First-principles data

DFT (r2SCAN) predicts that ZrTa<sub>5</sub>B<sub>6</sub> in No. 12 (+1% biaxial strain parallel to (001)) has a cell volume per atom of 13 Å^3/atom.

MACE-MPA-0 (machine-learned potential) gives LaYTa<sub>2</sub>O<sub>8</sub> in No. 82 a ΔE<sub>f</sub> of -3.4 eV/atom.

DFT (r2SCAN) predicts that LaScP<sub>2</sub> in No. 166 (in the unit cell of LaYP<sub>2</sub>) has a near-Fermi-level density of states (DOS, window half-width ≈ 0.2 eV) of 0.060 states/eV per atom.

DFT (PBEsol) gives NiPt<sub>3</sub> in No. 129 a near-Fermi-level density of states (DOS, window half-width ≈ 0.2 eV) of 1.679 states/eV per atom, a spin polarization near E<sub>F</sub> of -14.82 %, a largest local magnetic moment (spin contribution) of 0.592 μB and an orbital magnetic moment μ<sub>L</sub> of the most magnetic species of 0.031 μB.

HSE12 gives TiAg<sub>2</sub>Al in No. 123 a min. optical phonon freq. at Γ (imag. as negative) of 85.04 cm^-1.

HSE06+D3 gives Sc<sub>2</sub>H<sub>2</sub>FBr<sub>3</sub> in No. 156 a cell volume per atom of 17 Å^3/atom.

DFT (r2SCAN) predicts that Mg2Cd2TeSe3 in P1 has a cell volume per atom of 29 Å^3/atom.

DD-r²SCANH predicts that SrPbZr3O8 in Cm has a calculated VBM–CBM gap of 5.8 eV.

hybrid DFT (HSE06) gives Pt3Ni5Ge3Si5 in Cm a near-Fermi-level density of states (DOS, window half-width ≈ 0.4 eV) of 0.229 states/eV per atom.

DFT (r2SCAN) predicts that a 2D form of antimony sulfide (uniaxial strain of +0.8% parallel to the shortest primitive vector) has a total energy per atom referenced to zero strain of 0.309 meV per atom and an in-plane uniaxial stress (+ tensile, − compressive) of 0.309 N/m.

DFT (PBEsol) gives Li<sub>3</sub>Nb<sub>2</sub>S<sub>11</sub> in No. 15 a crystallographic density D<sub>x</sub> of 2.597 g/cm³, a ⟨d<sub>NN</sub>⟩ of 2.209 Å, an a of 33.09 Å, a unit cell dimension b of 7.676 Å, a cell length c of 12.03 Å and a cell angle beta (conventional cell) of 110.6 degrees.

DFT (PBEsol) predicts that C14 Laves phase TiCr<sub>2</sub> (-2.25% biaxial strain parallel to (10-10)) has a near-Fermi-level density of states (DOS, window half-width ≈ 0.4 eV) of 0.736 states/eV per atom, a total energy per atom referenced to zero strain of 14.90 meV per atom and an average in-plane stress (tensile positive) of -8.476 GPa.

r²SCAN+D3(BJ) gives C<sub>4</sub>Cl<sub>6</sub> in No. 12 (under 1.5 GPa) a calculated minimum vertical band gap of 4.302 eV.

MACE-MPA-0 (machine-learned potential) predicts that Ti2SiMoC4 in P3m1 (-1% biaxial strain in the (0001) plane) has a total energy per atom referenced to zero strain of 2.328 meV per atom and an average in-plane stress (tensile positive) of -3.050 GPa.

hybrid DFT (HSE06) predicts that Re<sub>3</sub>Si in No. 225 has an elastic constant C<sub>44</sub> of 63.42 GPa, a ν<sub>VRH</sub> of 0.411, a longitudinal sound speed in the polycrystalline material of 5.009 km/s, a shear sound speed (polycrystalline) of 1.945 km/s and a Debye temperature Θ<sub>D</sub> from the average sound velocity of 273.1 K.

N12-SX gives AgCNS in C2/c (+3% uniaxial strain along [100]) a calculated minimum vertical band gap of 3.722 eV.

DFT (r2SCAN) gives LaPO4 in I41/a a cell volume per atom of 12 Å^3/atom. In experiments on LaPO4 (P21/c), the volume is 12.66 Å³/atom (diffraction).

SevenNet-0 (machine-learned potential) predicts that BaCaSbBr in No. 166 has a ΔE<sub>f</sub> of -1.5 eV/atom.

DFT (r2SCAN) predicts that Ru2Si3 in P-3m1 has a near-Fermi-level density of states (DOS, window half-width ≈ 0.2 eV) of 0.499 states/eV per atom.

AM05 gives ordered Sc<sub>0.4</sub>In<sub>0.4</sub>Al<sub>0.2</sub>N in No. 160 a calculated minimum vertical band gap of 1.487 eV.

MGGAC predicts that ScHf<sub>2</sub>In<sub>3</sub> in No. 65 has a near-Fermi-level density of states (DOS, window half-width ≈ 0.2 eV) of 0.716 states/eV per atom.

PBEsol+D3 gives TePCl in No. 156 a min. optical phonon freq. at Γ (imag. as negative) of 121.6 cm^-1.

DFT (LDA) predicts that ReFe<sub>2</sub>Si<sub>3</sub> in No. 65 has a bulk modulus B of 203 GPa.

DFT (r2SCAN) predicts that TiPtAl in P63/mmc has an a of 4.407 Å, a cell length c of 5.440 Å, a crystallographic density D<sub>x</sub> of 9.796 g/cm³ and a ⟨d<sub>NN</sub>⟩ of 2.603 Å. Experimentally, it has a = 4.393, c = 5.484 Å (single crystal, single-crystal X-ray diffraction).